Computed values

## FeCo₂Ni [#160], (112̄0) face, 7.4 Å thick film
hybrid DFT (HSE06) results
calculated band gap: 0.00 eV

## In3Ga2PAs4 [Cm], (010) surface, 6.2 Å film
hybrid DFT (HSE06) results
calculated band gap: 1.00 eV

## MgCrF6 [P312], (11-20) surface, 9.6 Å film
DFT-PBEsol results
calculated band gap: 0.00 eV

## NbNi2Al [P63/mmc], neutral Al vacancy, 32-atom cell
DFT (r2SCAN) results
mean outward shift of the defect site's first shell of neighbours: -0.041 Å
largest shift of a host atom: 0.042 Å

## Gd₂Au₂Sn [#127], (100) face, 3.9 Å thick film
hybrid DFT (HSE06) results
magnetic moment: 3.02 μB per atom

## HgGa₄As₄S [#160], (112̄0) face, 8.0 Å thick film
hybrid DFT (HSE06) results
electron affinity: 3.65 eV

## zircon-type HoAsO₄, (110) face, 5.0 Å thick film
hybrid DFT (HSE06) results
electron affinity: 3.48 eV

## V7Ni6 [R-3m], Nb substituting for V (6-fold site), 1 in 28
DFT (r2SCAN) results
density of states within about 0.4 eV of the Fermi level: 1.173 states/eV per atom

## MnFe₆PtNi₂ [#99]
DFT (r2SCAN) results
formation energy: -0.04 eV per atom

## orthorhombic SiSe₂, Li_Si, 1/12 substitution
r2SCAN+D3(BJ) results
substitution energy: 2.40 eV

## RhPt₄Al₅ [#83], neutral Nᵢ, 30-site supercell, all Δμ = 0 relative to the elemental phases
DFT (r2SCAN) results
formation energy: 1.25 eV

## CaCu4P2 [R-3m], Si substituting for P, 1 in 8
MS-PBEl results
remark: doubtful: it includes the strain energy of another functional's geometry
substitution energy: 0.72 eV

## CoSn₄ [#68], (010) face, 5.7 Å thick film
DFT (LDA) results
remark: doubtful: it includes the strain energy of another functional's geometry
surface energy: 0.70 J/m²

## Sr₂ZrSnO₆ [#14], (010) face, 8.7 Å thick film
DFT (r2SCAN) results
electron affinity: 3.06 eV

## SrAg₂RhF₈ [#10], neutral V_Ag, 36-atom supercell
DFT (r2SCAN) results
remark: doubtful
density of states within about 0.4 eV of the Fermi level: 0.389 states/eV per atom
spin polarisation near the Fermi level: -54.04 %
net spin moment of the cell: 2 μB

## β-BiNbO₄, Fe_Bi (7-fold site), 1/4 substitution
hybrid DFT (HSE06) results
substitution energy: -0.13 eV

## InGa₂N₂As [#156], (112̄0) face, 5.3 Å thick film
DFT-PBEsol results
surface energy: 0.81 J/m²

## FeCr₂Se₄ [#12], (110) face, 6.8 Å thick film
hybrid DFT (HSE06) results
remark: doubtful: the run may have ended in a false, metastable or unconverged electronic or spin state
density of states within about 0.2 eV of the Fermi level: 0.103 states/eV per atom
spin polarisation near the Fermi level: 99.94 %
largest spin moment on one atom: 3.232 μB

## Ba₂AgCu₃As₄ [#115]
vdW-DF2 results
density of states within about 0.4 eV of the Fermi level: 0.380 states/eV per atom

## CsAcSSe [#160]
DD-RSH-CAM results
calculated widest gap near the Fermi level: 4.128 eV
calculated gap between filled and empty levels: 4.128 eV

## K₂PbSeTe [#2], Sn_Pb, 1/6 substitution
r2SCAN+rVV10 results
substitution energy: 0.04 eV

## Sr₂MnFeO₆ [#123], neutral V_Mn, 40-atom supercell
OFR2 results
density of states within about 0.4 eV of the Fermi level: 0.379 states/eV per atom
spin polarisation near the Fermi level: 40.29 %
net spin moment of the cell: 20.57 μB
largest spin moment on one atom: 2.827 μB

## Sr3Sn2O7 [Cmcm]
DFT (LDA) results
remark: doubtful: it includes the strain energy of another functional's geometry
formation energy: -2.74 eV per atom

## Pd₂AuCu₂, (001) film, ~9 Å slab cut parallel to {110} of the tetragonal parent structure, with Ni occupying the outermost Pd sites
hybrid DFT (HSE06) results
magnetic moment: 0.21 μB per atom

## InSbS₂Se [#11]
r2SCAN+D3(BJ) results
calculated band gap: 1.36 eV

## Co₂ZrSi₂ [#139], Ge_Si, 1/10 substitution
OFR2 results
remark: doubtful: it includes the strain energy of another functional's geometry
substitution energy: 0.77 eV

## Co₂B [#140], (100) face, 9.8 Å thick film
hybrid DFT (HSE06) results
remark: doubtful
work function: 3.85 eV

## A15 Nb₃Si [#223], Pt_Nb, 1/24 substitution
OFR2 results
remark: doubtful: it includes the strain energy of another functional's geometry
substitution energy: -1.23 eV

## monoclinic ZrO2 [P21/c], Ru substituting for Zr, 6.25% Ru
hybrid DFT (HSE06) results
calculated widest gap near the Fermi level: 2.331 eV
calculated gap between filled and empty levels: 2.331 eV
net spin moment of the cell: 2 μB
largest spin moment on one atom: 1.296 μB
experimental value: undoped ZrO2 (P21/c): band gap = 5.5 eV

## Pd₈As₂P [#2], neutral V_Pd (11-fold site), 33-atom supercell
DFT-PBEsol results
density of states within about 0.4 eV of the Fermi level: 0.364 states/eV per atom

## TiMo2NbTe7Se [Pm]
PET-OMat-S (machine-learned potential) results
remark: doubtful: it includes the strain energy of another functional's geometry
formation energy: -0.42 eV per atom

## Nb3Mo4 [R3m], neutral Mo-on-Nb antisite (site 3 of 3), 28-atom cell
hybrid DFT (HSE06) results
density of states within about 0.4 eV of the Fermi level: 0.461 states/eV per atom